DFT results

According to r2SCAN, a (101̄7)-oriented surface of Sc₄ZrN₄ in R3̄m, no. 166 has a surface energy of 1.54 J/m2.

At the RPBE level, a (111)-oriented surface of Co₁₀GaB₃ in Fm3̄m, no. 225 shows an adsorption energy of H by RPBE of -0.44 eV, an adsorption energy of Cl by RPBE of -1.49 eV and an adsorption energy of H less that of Cl by RPBE of 1.05 eV.

According to r2SCAN, a (101)-oriented surface of ZrPtSi in Pnma, no. 62 has a surface energy of 2.17 J/m2.

According to r2SCAN, the (100) surface of Ca2Ni9Ga in Cmmm has a surface energy of 1.73 J/m2.

At the r2SCAN level, a (010)-oriented surface of W₇Mo₅ in Cmmm, no. 65 shows a surface energy of 3.52 J/m2.

According to a search for surface states (r2SCAN+rVV10), AgAlTe₂ in I4̄2d, no. 122 (face: (1 0 2)) has a theoretical part of the gap that surface states fill of 0.30 eV, a theoretical reach of filled surface states into the gap of 0.05 eV and a theoretical reach of empty surface states into the gap of 0.25 eV.

According to r2SCAN+rVV10, BaGa2SiSe6 in P1 has a formation energy of -1.05 eV/atom.

At the r2SCAN level, Tm₅URu₆ in Immm, no. 71 shows a volume of 18.5 Å³/atom.

According to r2SCAN+rVV10, LiSn₄Te₅ in I4/mmm, no. 139 has a shear modulus of 19 GPa and a Young's modulus of 50 GPa.

At the r2SCAN level, MnPdSb₆ in C2/m, no. 12 shows a largest atomic moment of 3.55 μB, a magnetisation of 0.00 T, a size of the spin polarisation at Fermi level of 0.00 % and a lead of parallel spins over the best other order of -101 meV per magnetic atom.

At the r2SCAN+rVV10 level, Ti₄CoBi₂ in I4/mcm, no. 140 (remark: the magnetic order is undecided) shows a largest atomic moment of 0.36 μB, a magnetisation of 0.00 T, a size of the spin polarisation at Fermi level of 0.00 % and a lead of parallel spins over the best other order of -2 meV per magnetic atom.

According to r2SCAN+rVV10, a (110)-oriented surface of InSn₂As in I4̄2d, no. 122 has a work function of 4.13 eV.

At the HSE06 level, SiTe₈S₇O₃₂ in P1, no. 1 shows a theoretical band gap with spin-orbit coupling of 4.13 eV, a density of 3.90 g/cm³ and an energy above competing phases of 149 meV/atom.

At the r2SCAN level, TiV₂N in I4/mmm, no. 139 shows a volume of 11.8 Å³/atom.

Measurements on Sr2ZnGe2O7 (P-421m) find a band gap of 4.31 eV (powder, 295 K, diffuse reflectance). According to G0W0 from r2SCAN, Sr₂ZnGe₂O₇ in P4̄2₁m, no. 113 (start: r²SCAN) has a least direct gap by G0W0 from r2SCAN of 6.04 eV and an excess of the least direct gap over the band gap by G0W0 from r2SCAN of 0.00 eV.

At the r2SCAN level, BaLaN₄ in C2, no. 5 shows a theoretical band gap of 0.00 eV.

According to r2SCAN+rVV10, a (001)-oriented surface of y-Y₂Si₂O₇ has an adsorption energy of H2O by the try's functional of -1.67 eV.

Experimentally, BaMnO3 (P63cm) has an ordered moment of 1.31 μB (for Mn, at 1.7 K, by neutron diffraction, on a powder). At the r2SCAN+U level, 4H-BaMnO₃ shows a largest atomic moment of 2.56 μB, a magnetisation of 0.00 T and a lead of parallel spins over the best other order of -56 meV per magnetic atom.

According to r2SCANh, SrMg₈Hg₃Zn₄S₁₆ in I4̄m2, no. 119 has a theoretical band gap of 2.92 eV.

According to band alignment in G0W0 (on r2SCAN's bands), a (010)-oriented surface of BiGaO₃ in Pcca, no. 54 (remark: about 1.7 eV more on a face of like energy) has an ionisation energy by G0W0 of 5.87 eV, an electron affinity by G0W0 of 2.39 eV and a margin for making oxygen at pH 7 by G0W0 of 0.62 eV.

At the r2SCAN level, SmZn₂Al₂ in I4/mmm, no. 139 shows a density of 5.99 g/cm³, an energy above competing phases of -51 meV/atom and a states at Fermi level of 0.26 per eV per atom.

At the the study of a defect (r2SCAN+rVV10, against HSE06's band edges) level, a fluorine interstitial in Mg₂CdSe₃ in Cc, no. 9 shows a defect's formation energy in mid-gap, under the growth that favours it of 0.85 eV and an interstitial's formation energy in mid-gap, from its element of -3.52 eV.

According to r2SCAN, a (101̄1)-oriented surface of Fe₄RhGa₂ in R3̄m, no. 166 has a surface energy of 2.07 J/m2.

At the r2SCAN level, a (110)-oriented surface of CaBe₈Cd₇Sn₁₆P₃₂ in P4̄, no. 81 shows a surface energy of 0.78 J/m2.